When C4H4BI3N2 [P-1, #2] is calculated with r2SCAN+rVV10, the m_e* is 3.24 m_0. Measurements on O6V2Zn (monoclinic ambient phase, C2/m) find a = 9.265, b = 3.524, c = 6.589 Å (300 K, powder XRD, on the paper's own axes). We ran r2SCAN meta-GGA on brannerite-type O6V2Zn (+2% uniaxial strain parallel to [001]) (remark: doubtful) and found that its c-axis length is 6.704 Å.